DFT results

Formula; Space group; System; Theory; Cell volume per atom [Å^3/atom]; expt.
GaAlSb2; P-4m2, #115; +2% axial strain in the [110] direction; LDA; 28.3; -
In4GaP5; I-4m2; -; GGA-PBE; 25.3; -
Bi3SbSe3Te3; Pm, #6; -; PBE+D3(BJ); 30.3; -
Ta2NbSi6; C222, #21; biaxial ε∥ = +2.4%, (001) plane; PET-OMAD-S (machine-learned potential); 14.9; -
NbSiC2; P6_3mc, #186; -; MACE-MPA-0 (machine-learned potential); 12.6; -
In2AlSb3; P3m1; +2% uniaxial strain along [11-20]; PET-MAD-S 1.6 (machine-learned potential); 33.4; -
Mo4SSe7; P3m1; -; SevenNet-l3i5+D3(BJ) (machine-learned potential); 19.7; -
4H-Ag; P63/mmc; -; GGA-PBEsol; 16.7; volume 18.04 Å³/atom (diffraction)